First-principles data

We ran PET-OMAD-S (machine-learned potential) on ordered Ga₀.₅Al₀.₅N in P4/mmm and found that its volume is 8.9 Å³ per atom. When rhombohedral AlLaO₃ (under 6 GPa) is calculated with DFT-PBEsol, the volume is 10.5 Å³ per atom. In experiments on AlLaO3 (R-3c) at ambient pressure, the volume is 10.85 Å³/atom (diffraction). We ran PET-MAD-S 1.6 (machine-learned potential) on PbSiGe₂ in Pmm2 (uniaxial strain ε = -1.6% along [100]) and found that its volume is 26.4 Å³ per atom. When Ni2In-type SnMn₂ is calculated with revTPSS, the volume is 15.4 Å³ per atom. Experimentally, it has a volume of 15.23 Å³/atom (diffraction).